First-principles data

With DFT (PBE), we obtain for Lu2Pd4ZnIn (space group P4/mmm) a mean atomic volume of 18.3 A^3/atom. Experimentally, BeLi2H4 (P21/c) has a volume of 8.76 Å³/atom (293 K, diffraction). With DFT (r2SCAN), we obtain for BeLi2H4 (space group Fd-3m) a mean atomic volume of 18.3 A^3/atom.